Computed values

compound; symmetry; system; theory; average volume per atom [Å3/atom]; observed
anatase TiO2; I4_1/amd, No. 141; -; DFT-PBE; 11.7; volume = 11.36 Å³/atom (diffraction)
L12 LaPd3; -; -3.6% equibiaxial strain in (001); AM05; 17.2; unstrained LaPd3 (Pm-3m): volume = 18.85 Å³/atom (diffraction)
rutile-type OsO2; -; +3% equibiaxial strain in (001); PET-OMAD-S (machine-learned potential); 10.9; unstrained OsO2 (P42/mnm): volume = 10.75 Å³/atom (diffraction)
CoTe; P6_3/mmc, No. 194; -; PET-OMat-S (machine-learned potential); 17.5; -